Crystal; Symmetry; Case; Functional; Remark; Result; expt.
wurtzite zinc telluride; -; -; PBE0@PBE; -; calculated band gap 2.6 eV; ZnTe (P63mc): band gap 2.3 eV (nanostructure, micro-photoluminescence of single nanowires at room temperature)
Na₃AgO₃; P4₂/mnm; in the unit cell of Na₃CuO₃; PBE0; -; calculated band gap 3.8 eV; -
WSTe; R3m; at 1 GPa; PBE+D3(BJ); -; hole mass (harmonic mean over directions) 0.754 m_e; -
ordered InGa₀.₅Al₀.₅S₃; R3; R3-type order, 50% pairs of dissimilar atoms; LDA; doubtful: it includes the strain energy of another functional's geometry; energy relative to the R3 order with 25% unlike pairs 9.465 meV/atom; -